DFT results

When monoclinic Rh$_{5}$Ge (space group C2/m, no. 12) (-3% isotropic strain within the (001) plane) is calculated with MACE-MPA-0 (machine-learned potential), the strain energy is 42.81 meV/atom and the mean in-plane stress σ$_{∥}$ (positive = tensile) is -17.79 GPa.

When orthorhombic GaNiTa (space group Cmcm, no. 63) is calculated with SevenNet-l3i5 (machine-learned potential), the volume is 14.4 Å3/atom.

We ran DFT (r2SCAN) on SnZrGe2O8 (space group P-42m) (remark: doubtful) and found that its m$_{h}$* (harmonic average over directions) is 1.424 mₑ.

When monoclinic HgPbTe$_{2}$ (space group C2, no. 5) is calculated with OFR2 (remark: doubtful: it includes the strain energy of another functional's geometry), the E$_{form}$ is -0.23 eV atom⁻¹.

When tetragonal ordered Mg$_{0.4}$Hg$_{0.6}$Te (space group I$\bar{4}$m2, no. 119) is calculated with DFT (PBEsol), the arithmetic mean of the Voigt and Reuss shear moduli is 12.80 GPa, the E$_{VRH}$ is 34.63 GPa, the elastic stiffness constant C$_{11}$ is 62.29 GPa, the elastic stiffness constant C$_{12}$ is 23.52 GPa and the elastic stiffness constant C$_{13}$ is 33.74 GPa.

We ran WC on monoclinic Mn$_{2}$Ca$_{3}$N$_{4}$ (space group C2/m, no. 12) (AFM stacking of FM (010) layers) and found that its net magnetic moment μ is 0.00 μB/atom.

We ran DFT (PBEsol) on orthorhombic Ni$_{2}$MnZr (space group Pmmm, no. 47) (remark: not the ground state) and found that its net magnetic moment μ is 0.00 μB/atom.

When CoPt3 (space group C2/m) (spins up-down-up-down) is calculated with DFT (PBEsol), the net magnetic moment μ is 0.00 μB/atom. In the lab, Co0.25Pt0.75 (Pm-3m) shows a saturation moment per atom of 0.61 μB.

When hexagonal Sn$_{3}$RuY$_{3}$Ge$_{2}$ (space group P$\bar{6}$2m, no. 189) (-0.75% uniaxial strain parallel to [1$\bar{1}$00]) is calculated with hybrid DFT (HSE06), the volume is 22.3 Å3/atom.

When cubic PtFe$_{3}$ (space group Pm$\bar{3}$n, no. 223) (moments aligned in the same direction) is calculated with BEEF-vdW, the volume is 13.4 Å3/atom. Experiment gives PtFe3 (Pm-3m) a volume of 12.97 Å³/atom (diffraction).

We ran HSE06+D3 on triclinic C$_{6}$H$_{16}$CoN$_{10}$O$_{8}$ (space group P$\bar{1}$, no. 2) and found that its first-shell O bond distance (max.) is 1.263 Å.

We ran rMS-RPBEl on rhombohedral Be$_{2}$Hg$_{3}$S$_{5}$ (space group R3m, no. 160) and found that its theoretical energy gap is 0.42 eV.

We ran MACE-MPA-0 (machine-learned potential) on monoclinic Sn$_{3}$Rh$_{7}$ (space group C2/m, no. 12) (remark: without LO-TO splitting) and found that its ω$_{max}$(Γ) is 209 1/cm.

We ran EAM (force field) on rhombohedral NiCo$_{3}$Pt (space group R3m, no. 160) (-1.5% uniaxial strain parallel to [010]) and found that its volume is 11.8 Å3/atom.

When rhombohedral Te$_{2}$Se (space group R3m, no. 160) (0.5 GPa) is calculated with M06-SX, the theoretical energy gap is 0.96 eV.

When Zr7Mo (space group P4/mmm) is calculated with PET-OMAD-S (machine-learned potential), the arithmetic mean of the Voigt and Reuss shear moduli is 14.60 GPa, the E$_{VRH}$ is 41.60 GPa, the elastic stiffness constant C$_{11}$ is 115.4 GPa, the elastic stiffness constant C$_{12}$ is 88.67 GPa, the elastic stiffness constant C$_{13}$ is 80.96 GPa and the elastic stiffness constant C$_{33}$ is 100.0 GPa.